Simulation summary

Calculations on MgCdB4H16 (Cmm2) with GGA-PBEsol yield an a of 8.194 Å, a lattice parameter b of 8.278 Å, a unit-cell edge length c of 5.658 Å, a mass per unit volume of 1.697 g/cm³ and an avg. NN distance r_NN of 1.303 Å. Calculations on Mg5Au (R32) with GGA-PBEsol yield a volume per atom of 19.8 Å³/atom. Calculations on potassium metatantalate (R-3) with GGA-PBE (remark: doubtful) yield an electron band mass of 2.88 mₑ. In the lab, KTaO3 (phase not stated) shows an electron mass of 0.8 m_e (n-type, slightly oxygen-deficient, from transport, transport measurements). With PBE+U, we obtain for NaCu4CrF12 (Cmmm) a maximum site-projected spin moment of 2.940 Bohr magnetons. With GGA-PBEsol, we obtain for CdZnF4 (Cmmm) ([100] axis strained uniaxially by -1%) (remark: without LO-TO splitting) a top zone-centre optical mode of 490 cm-1. Calculations on cubic perovskite yttrium monoaluminate (Pm-3m) with GGA-PBEsol yield a minimum optical phonon frequency ω_min at the Γ point (imaginary modes negative) of -79.98 cm-1 and a mean high-frequency relative permittivity of 4.682. In the lab, YAlO3 (orthorhombic distorted perovskite (Pbnm), Pnma) shows an electronic permittivity of 3.677 (single crystal, along a, 300 K, spectroscopic ellipsometry). With GGA-PBE, we obtain for diamond-cubic Ge (Fd-3m) a volume per atom of 23.9 Å³/atom. Experiment gives it a volume of 22.64 Å³/atom (298 K, diffraction). Calculations on W6Co6B (Fd-3m) with GGA-PBE yield a volume per atom of 12.5 Å³/atom. Calculations on In2AlP2As (P-3m1) with PET-MAD-S 1.6 (machine-learned potential) yield a volume per atom of 19.8 Å³/atom. With PBE+D3(BJ)-ATM, we obtain for Al2PAs (P3m1) a harmonic mean of the directional hole effective masses of 0.358 mₑ. Calculations on SiGe5N8 (Pm) ([001] axis strained uniaxially by +0.75%) with r²SCAN yield a longest N bond length in the first coordination shell of 1.875 Å and a mean lateral strain ε_lat of -0.209 %. With r²SCAN, we obtain for WVSeTe3 (P3m1) (+2.4% biaxial strain in the (0001) plane) a DOS near E_F (about ±0.2 eV) of 0.104 states/eV per atom, an electron spin polarization in an energy window around E_F of 35.40 % and a maximum site-projected spin moment of 1.233 Bohr magnetons. With GGA-PBEsol, we obtain for Na3AgS2 (Ibam) (+1% biaxial strain in (001), no Poisson relaxation) an avg. NN distance r_NN of 2.568 Å, a shortest bond length from S to its first coordination sphere of 2.365 Å and a longest S bond length in the first coordination shell of 2.365 Å. Calculations on BaTiO3 (Amm2) (-1.2% biaxial strain in the (100) plane) with r²SCAN yield a volume per atom of 12.9 Å³/atom. Experiment gives unstrained BaTiO3 (Amm2) a volume of 12.85 Å³/atom (diffraction). With PET-OMat-S (machine-learned potential), we obtain for Rb5Cl3Br2 (Immm) a bulk elastic modulus of 13 GPa. With GFN1-xTB (tight binding), we obtain for Ga5AlN6 (Cm) a bulk elastic modulus of 98 GPa.